Calculated properties

## NbRu2Mo3 (#38)
DFT (r2SCAN) results
near-Fermi-level density of states (DOS, window half-width ≈ 0.2 eV): 0.768 states/eV per atom
direction-averaged Drude plasma frequency: 4.580 eV
directionally averaged resistivity–mean free path product: 10.09 10⁻¹⁶ Ω m²

## LaSc2Ga3 (#123), (001) in-plane biaxial strain of +0.8%
DFT (r2SCAN) results
near-Fermi-level density of states (DOS, window half-width ≈ 0.2 eV): 0.461 states/eV per atom
energy relative to the unstrained structure: 0.936 meV per atom
half-trace of the in-plane stress tensor (compression negative): 0.816 GPa

## ordered HfS1.5Te0.5 (#6)
rev-vdW-DF2 results
near-Fermi-level density of states (DOS, window half-width ≈ 0.2 eV): 0.073 states/eV per atom

## La2Au4ZnGaIn2 (#21)
DFT (r2SCAN) results
near-Fermi-level density of states (DOS, window half-width ≈ 0.2 eV): 0.577 states/eV per atom
Voigt–Reuss–Hill shear modulus: 15.50 GPa
Hill Young's modulus E_H: 44.00 GPa
Hill-averaged Poisson ratio: 0.419
longitudinal sound velocity v_l (polycrystalline): 3.258 km s⁻¹
isotropic aggregate V_S: 1.214 km s⁻¹

## Mo2CuGa (#47)
DFT (r2SCAN) results
near-Fermi-level density of states (DOS, window half-width ≈ 0.2 eV): 0.471 states/eV per atom
mean Fermi velocity ⟨v_F⟩: 5.919 10⁵ m/s
direction-averaged Drude plasma frequency: 6.076 eV
directionally averaged resistivity–mean free path product: 9.176 10⁻¹⁶ Ω m²

## Zr5Ru (Cmmm)
DFT (LDA) results
near-Fermi-level density of states (DOS, window half-width ≈ 0.2 eV): 1.134 states/eV per atom

## TaPd (#129), uniaxial strain ∥ [100]: +1.6%, transverse dimensions constant
hybrid DFT (HSE06) results
near-Fermi-level density of states (DOS, window half-width ≈ 0.2 eV): 0.368 states/eV per atom
mean Fermi velocity ⟨v_F⟩: 5.962 10⁵ m/s
energy relative to the unstrained structure: 3.982 meV per atom
stress along the uniaxial loading direction (positive for tension): 4.721 GPa

## HfZrInGa (P4mm)
DFT-PBEsol results
near-Fermi-level density of states (DOS, window half-width ≈ 0.2 eV): 0.671 states/eV per atom
mean Fermi velocity ⟨v_F⟩: 4.241 10⁵ m/s
Voigt–Reuss–Hill shear modulus: 55.87 GPa
Hill Young's modulus E_H: 143.8 GPa
elastic tensor component C11: 185.9 GPa
elastic tensor component C12: 72.66 GPa

## MnGa2Al6 (#189)
DFT (LDA) results
near-Fermi-level density of states (DOS, window half-width ≈ 0.2 eV): 0.337 states/eV per atom

## HfCuAl5 (P4/mmm)
MS2 results
near-Fermi-level density of states (DOS, window half-width ≈ 0.2 eV): 0.479 states/eV per atom

## Cu3Ag3Al2 (P-62m)
DFT (r2SCAN) results
near-Fermi-level density of states (DOS, window half-width ≈ 0.2 eV): 0.215 states/eV per atom

## HfMoCN (#31)
DFT (r2SCAN) results
near-Fermi-level density of states (DOS, window half-width ≈ 0.2 eV): 0.532 states/eV per atom

## ordered W0.2Mo0.8 (#12)
hybrid DFT (HSE06) results
near-Fermi-level density of states (DOS, window half-width ≈ 0.2 eV): 0.419 states/eV per atom

## HfNbV2C4 (#65)
hybrid DFT (HSE06) results
near-Fermi-level density of states (DOS, window half-width ≈ 0.2 eV): 0.400 states/eV per atom

## Zr2Se (#129)
vdW-DF3-opt1 results
near-Fermi-level density of states (DOS, window half-width ≈ 0.2 eV): 0.706 states/eV per atom

## YCo4Ga (#216), -1% axial strain in the [001] direction
hybrid DFT (HSE06) results
near-Fermi-level density of states (DOS, window half-width ≈ 0.2 eV): 0.333 states/eV per atom
spin polarisation near the Fermi level: 16.39 %
maximum atom-resolved spin moment: 2.059 Bohr magnetons
energy relative to the unstrained structure: 0.242 meV per atom
stress along the uniaxial loading direction (positive for tension): -0.367 GPa
expt.: unstrained YCo4Ga (alloy, P6/mmm): ordered moment 0.9 μB (for Co, 293 K, neutron powder diffraction)